Computed values

crystal & space group & case & observed & theory & volume [Å³ per atom] \\
\hline
RuVO$_{4}$ & Cmmm, No. 65 & (001)-plane biaxial strain: +0.5% & - & DFT (PBEsol) & 10 \\
Al4PAs2Sb & Pmm2 & - & - & r2SCAN meta-GGA & 24 \\
Ge$_{2}$ZrNbO$_{6}$ & Pmm2, No. 25 & - & - & DFT (PBEsol) & 13 \\
rock-salt LiI & - & at a pressure of 3 GPa & LiI (Fm-3m) at ambient pressure: volume 27.00 Å³/atom (diffraction) & DFT (PBE) & 24 \\
CsScMo$_{2}$O$_{8}$ & P-3m1, No. 164 & uniaxial strain ∥ [1-100]: +1% & - & DFT (PBE) & 21 \\
InAlP2 & P3m1 & +1% biaxial strain in the (11-20) plane & - & PET-MAD-S 1.6 (machine-learned potential) & 23 \\
VW2GeSi5 & I4mm & - & - & PET-OMat-S (machine-learned potential) & 14 \\
InBP2 & R3m & - & - & PW91 & 19 \\